Calculated properties

Formula & Space group & System & Method & Remark & Result & observed \\
\hline
AlCu & P6/mmm & +2.4% uniaxial strain along [1-100], other dimensions held & AM05 & - & calculated band gap 0.00 eV & unstrained AlCu (body-centered orthorhombic): band gap = 0 eV (metallic, no gap) \\
Al3 As2 B1 P2 & Fmm2 & - & HISS & - & mean electron effective mass 0.32 electron masses & - \\
In3 Mo2 Sb1 & Fmm2 & - & DFT (r2SCAN) & - & volume 21.4 Å³ per atom & - \\
Cu2 S3 Si1 & Imm2 & -2.25% biaxial strain in the (010) plane, other dimensions held & DFT (r2SCAN) & - & calculated smallest direct gap 0.584 eV & unstrained Cu2 S3 Si1 (Cc): band gap = 2.56 eV (powder) \\
Cu2 Ge1 Sn1 Y2 & P-6m2 & - & DFT-LDA & without LO-TO splitting & highest zone-center phonon frequency 247 cm⁻¹ & - \\
Hf1 Pt1 Se6 Sn1 & R3 & +1.2% biaxial strain in the (0001) plane & rVV10 & without LO-TO splitting & highest zone-center phonon frequency 203 cm⁻¹ & - \\
Cu1 La2 Zn1 & R3m & - & HSE06+D3(BJ) & doubtful: it relaxed to a cell whose proportions differ from the given one's by over 8% & formation energy -0.16 eV per atom & - \\
silver tetracyanoborate (AgBC$_4$N$_4$) & P-43m & -3% uniaxial strain along [001] & DFT (r2SCAN) & - & volume 18.9 Å³ per atom & - \\
Cu2Sc2S3Te & C2 & - & hybrid DFT (HSE06) & - & calculated band gap 1.30 eV & - \\
PdNi2Ga & P4/mmm & - & DFT (r2SCAN) & - & density 9.865 g/cm³; mean distance to the nearest neighbour 2.580 Å; lattice constant a 3.649 Å; lattice constant c 3.710 Å; mean distance from the Ga site to its 12 nearest neighbours 2.595 Å & - \\
Na2CsNbO4 & I-42m & -3% biaxial strain in the (001) plane, other dimensions held & r2SCAN+D3(BJ) & - & static dielectric constant 5.9 & - \\
Nb3 Se2 Te4 & P3m1 & at 1 GPa & BEEF-vdW & - & density of states within about 0.2 eV of the Fermi level 1.104 states/eV per atom & - \\